When MgO3Te (space group Pnma) is calculated with r2SCAN shifted to the HSE06 gap, the direct absorption edge (α = 1 μm⁻¹) is 4.77 eV, the calculated onset–gap separation (E_onset − E_gap) is 0.11 eV, the direct absorption edge (α = 10 μm⁻¹) is 4.92 eV, the direct absorption coefficient at 589 nm is 0.00 per μm and the limiting efficiency of a 0.5-micrometre-thick solar cell based on the direct absorption spectrum is 0.0 %.
We ran r2SCAN+U shifted to the HSE06 gap on AsFeO5Pa (space group C2/c) and found that its refractive index at 589 nm at 7° to the c axis is 2.09, its refractive index along the b axis at 589 nm is 2.12 and its RI at 589 nm (almost normal to the bc plane) is 2.17.
We ran r2SCAN meta-GGA on BCu2InSe4 (space group I-4) and found that its mean atoms-in-molecules (AIM) charge on Cu is 0.41 e, its mean atoms-in-molecules (AIM) charge on In is 1.11 e, its mean atoms-in-molecules (AIM) charge on B is 0.79 e and its mean atoms-in-molecules (AIM) charge on Se is -0.68 e.
We ran r2SCAN+rVV10 on CaCl6RbY (space group P-31c) and found that its me* (DOS) is 13 mₑ, its conduction-band effective DOS at 300 K is 1.1e+21 per cm³, its energy separation between the two lowest conduction bands is 0.00 eV, its effective mass (holes) is 7.9 mₑ, its hole DOS mass mdh is 14 mₑ and its VB effective density of states at 300 K is 1.3e+21 per cm³.
When CaHfO6Tl2 (space group R3) is calculated with r2SCAN meta-GGA, the mean atoms-in-molecules (AIM) charge on Tl is 1.57 e, the mean atoms-in-molecules (AIM) charge on Ca is 1.61 e, the mean atoms-in-molecules (AIM) charge on Hf is 2.71 e and the mean atoms-in-molecules (AIM) charge on O is -1.24 e.
When FeO9P3 (space group P-1) is calculated with r2SCAN+U, the atomic volume is 12.2 A^3/atom. In the lab, FeO9P3 (Cc) shows a volume of 12.08 Å³/atom (diffraction).
When Ag4Mg2Zn (space group Cmmm) is calculated with r2SCAN meta-GGA, the B0 is 75 GPa.
We ran r2SCAN+rVV10 on NaAg2SbCl6 (space group R3) and found that its distance between the nearest silver and chlorine atoms is 2.60 Å, its distance between the nearest antimony and chlorine atoms is 2.62 Å and its distance between the nearest sodium and chlorine atoms is 2.75 Å.
We ran r2SCAN+U on CrPO4·H2O (space group C2/c) and found that its convex hull distance ΔE_hull is 0.0 meV per atom and its density is 3.29 g/cc.
We ran r2SCAN meta-GGA on GdOsB2 (space group Pnma) and found that its worst-axis ρ0λ is 37.3 ×10⁻¹⁶ Ω m² and its current spin polarisation P is -17 %.
We ran r2SCAN+rVV10 on GeP2S6 (space group R3) and found that its G is 19.0 GPa, its Young modulus is 46.5 GPa, its transverse contraction ratio is 0.22, its density is 2.84 g/cc, its K is 23.6 GPa and its elastic anisotropy index Aᵁ is 4.9.
When Sc3Zn2Ga3 (space group Cmcm) is calculated with r2SCAN meta-GGA, the worst-axis ρ0λ is 40.6 ×10⁻¹⁶ Ω m² and the current spin polarisation P is 5 %.
When LiTlNpBr5 (space group C2/c) is calculated with r2SCAN+rVV10, the Np-projected spin moment magnitude from a calculation with spin-orbit coupling is 3.63 μ_B and the net spin moment with SOC is 3.88 μB per formula unit.
When Ba2Au3Sn4Sb (space group P-4m2) is calculated with r2SCAN meta-GGA, the C_abs/V of a small sphere in water (400–700 nm) is 16 μm²/μm³ and the C_abs/V of a small sphere in water (700–1350 nm) is 4.9 μm²/μm³.
We ran r2SCAN meta-GGA on FePd5 (space group P-62m) and found that its atomic volume is 14.6 A^3/atom.
We ran r2SCAN meta-GGA on BiMg2IrO8 (space group Cmmm) and found that its CIELAB lightness L* is 67, its CIELAB a* is 3, its CIELAB b* is 20 and its metric chroma C*ab is 21.